Simulation summary

At the LDA level, the (101) surface of CuO [P42/mmc] (7.7 Å film) shows a workfunction of 5.8 eV. As measured, CuO (C2/c) has a work function of 5.34 eV (photoemission).
According to r²SCAN, a platinum-on-nickel substitution (Pt_Ni) in D019 ZrNi3 [P63/mmc, #194] (sublattice concentration 1/18) has a lattice constant a of 5.297 Å, a unit cell dimension c of 4.300 Å, an average of the 12 shortest interatomic distances from the doping site of 2.672 Å and a relative change in volume per atom of 1.783 %.
According to revPBE, the (11-20) surface of AlBAsSb [R3m] (5.8 Å film) has a workfunction of 4.8 eV.
At the PBE0@PBE level, a sheet of Sb4S3Se3 [Pmc21] (2 layers) (remark: doubtful) shows a valence band maximum below the vacuum level of 5.7 eV.
At the r²SCAN+D3(BJ) level, Mo2SSe2Te [P21/m] shows a lattice constant a of 5.738 Å, a length of lattice vector b of 3.326 Å, a unit cell dimension c of 13.55 Å, a theoretical density of 6.551 g/cm³, a nearest-neighbor distance averaged over all atoms of 2.492 Å and a ∠(a, c) of the conventional cell of 93.15 deg.
According to PBE+D3(BJ), an arsenic-on-tellurium substitution (As_Te) (site 3 of 3) in a sheet of ordered AlTe0.5Se0.5 (As doping level: 16.7%) has a valence band maximum below the vacuum level of 5.1 eV.
At the rev-vdW-DF2 level, CdSiSeTe2 [R3m, #160] shows a formation energy from the elements of -0.1 eV/atom.
According to PBEsol, the (001) surface of ScLuO3 [C2/m] (17.6 Å film) has a surface energy per unit area of 1.0 J m⁻².
At the PBEsol level, an aluminum-on-germanium substitution (Al_Ge) (4-fold site) in ordered Ge2.5Si0.5N4 [R-3m, #166] (sublattice concentration 1/10) shows an energy of substitution of -0.8 eV.
At the PBEsol level, the (100) facet of tantalum niobium carbide (Ta5NbC6) [C2/m, #12] (4.7 Å thick film) shows a nearest-neighbor distance averaged over all atoms of 2.165 Å, a distance between the top and bottom atomic planes of the slab of 3.183 Å and a minimum distance between any two atoms of 2.108 Å.
According to PET-MAD-S 1.6 (machine-learned potential), neutral lithium on the magnesium site (Li_Mg) (site 7 of 7) in LiMg14Sn intermetallic [Amm2, #38] (32-atom supercell, elemental reference states) has a defect formation energy of -0.1 eV.
According to PBEsol, the (001) surface of B20 MnSi [P213] (9.0 Å film) has a density of states N(E) averaged over approximately EF ± 0.2 eV of 0.564 states/eV per atom, an electron spin polarization in an energy window around EF of -36.30 % and a maximum site-projected spin moment of 2.568 Bohr magnetons.
At the r²SCAN level, the (001) facet of yttrium dodecaboride [Fm-3m, #225] (7.5 Å thick film) shows a workfunction of 5.3 eV. When YB12 (Fm-3m) is measured, the work function is 4.59 eV (298 K).
At the PBE level, indium aluminum gallium oxide (InAl2GaO6) [R3, #146] (remark: doubtful: it includes the strain energy of another functional's geometry) shows a ΔE_mix vs. R3 InAl3O6 and R3 InGa3O6 of 11.46 meV/atom.
According to WC, a fluorine-on-oxygen substitution (F_O) (4-fold site) in strontium zirconium ruthenium oxide (Sr2ZrRuO6) [I4/m, #87] (F doping level: 16.7%) has a density of states N(E) averaged over approximately EF ± 0.4 eV of 0.388 states/eV per atom, an electron spin polarization in an energy window around EF of -46.88 %, a total magnetization of the cell of 0.918 Bohr magnetons and a maximum site-projected spin moment of 0.683 Bohr magnetons.
According to r²SCANh, N substituting for O (site 1 of 4) in CdZnSnO4 [Pmc21] (6.25% N) (remark: doubtful: the k-mesh, or the interpolation on it, may be too coarse) has a total magnetization of the cell of 1.004 Bohr magnetons.
At the HSE06@PBE level, the (010) facet of ordered Ga0.8Al0.2As [Cm, #8] (4.0 Å thick film) shows a computed bandgap energy of 2.3 eV. Experiment gives Ga0.8Al0.2As (alloy, F-43m) a band gap of 1.7 eV (film, host layers of quantum well solar cell).
According to PBE, Al6Ga2P7N [Cm, #8] has a reciprocal of the direction-averaged inverse hole effective mass of 0.498 m₀ and a ΔE_mix vs. P63mc Al3GaN4 and P63mc Al3GaP4 of 80.38 meV/atom.
At the PBE level, the (100) facet of CaBeTiPb2 intermetallic [P4/nmm, #129] (4.5 Å thick film) shows a workfunction of 3.7 eV.
At the PBEsol level, Pd6SiGe2 [P-6] shows a volume of 15 Å^3/atom.
At the r²SCAN level, fcc scandium shows a volume of 25 Å^3/atom. Measurements on it find a volume of 23.41 Å³/atom (diffraction).
According to r²SCAN, a neutral vacancy on the arsenic sublattice (V_As) in lithium manganese arsenide (LiMnAs) [P4/nmm, #129] (periodic cell with 24 atoms) (remark: not the ground state) has a density of states N(E) averaged over approximately EF ± 0.4 eV of 0.561 states/eV per atom, an electron spin polarization in an energy window around EF of 0.75 %, a total magnetization of the cell of 28.11 Bohr magnetons and a maximum site-projected spin moment of 3.688 Bohr magnetons.
According to PW91, a sulfur-on-arsenic substitution (S_As) in ordered InP0.5As0.5 [P-4m2, #115] (sublattice concentration 1/8) (remark: doubtful: it includes the strain energy of another functional's geometry) has an energy of substitution of 0.0 eV.
At the PBE level, Mg2PdZn intermetallic [P4/mmm, #123] (remark: doubtful) shows an average Fermi velocity of 9.415 10⁵ m/s.
At the PBEsol level, a neutral vacancy on the tungsten sublattice (V_W) in tungsten molybdenum chromium nitride (W2MoCrN4) [P-3m1, #164] (periodic cell with 32 atoms) (remark: doubtful) shows a mean radial shift ⟨Δr⟩ of the defect's first neighbours (negative if inward) of 0.026 Å and a displacement d_max of the most displaced host atom of 0.190 Å.
At the r²SCAN level, neutral silicon on the nickel site (Si_Ni) (site 2 of 3) in platinum nickel silicide (PtNi3Si4) [Pm, #6] (32-atom supercell, elemental reference states) (remark: doubtful: it includes the strain energy of another functional's geometry) shows a defect formation energy of 3.0 eV.
At the rev-vdW-DF2 level, titanium niobium tin sulfide (Ti2NbSnS8) [P-1, #2] (remark: doubtful) shows a density of states N(E) averaged over approximately EF ± 0.4 eV of 0.326 states/eV per atom.
According to PBE, a neutral hydrogen interstitial defect (H_i) in tantalum pentoxide [Cmmm, #65] (O-rich environment, 28 atoms per supercell) has a defect formation energy of 0.5 eV.
At the HSE06@PBE level, antifluorite rubidium sulfide [Fm-3m, #225] shows a computed bandgap energy of 2.9 eV.
According to PBEsol, a germanium-on-indium substitution (Ge_In) (site 1 of 2) in indium gallium aluminum antimonide (In3GaAl2Sb6) [P-4m2, #115] (sublattice concentration 1/6) has a computed HOMO-LUMO energy gap ΔEHL of 0.000 eV.
According to PBEsol, a gold-on-zinc substitution (Au_Zn) (site 2 of 2) in zinc hafnium tin oxide (Zn2HfSnO6) [R3, #146] (Au doping level: 12.5%) has a lattice constant a of 5.309 Å, a unit cell dimension c of 14.19 Å, an average of the 3 shortest interatomic distances from the doping site of 2.200 Å and a relative change in volume per atom of 1.439 %.
According to PBEsol, the (001) surface of KF [Fm-3m] (10.8 Å film) has a surface energy per unit area of 0.3 J m⁻².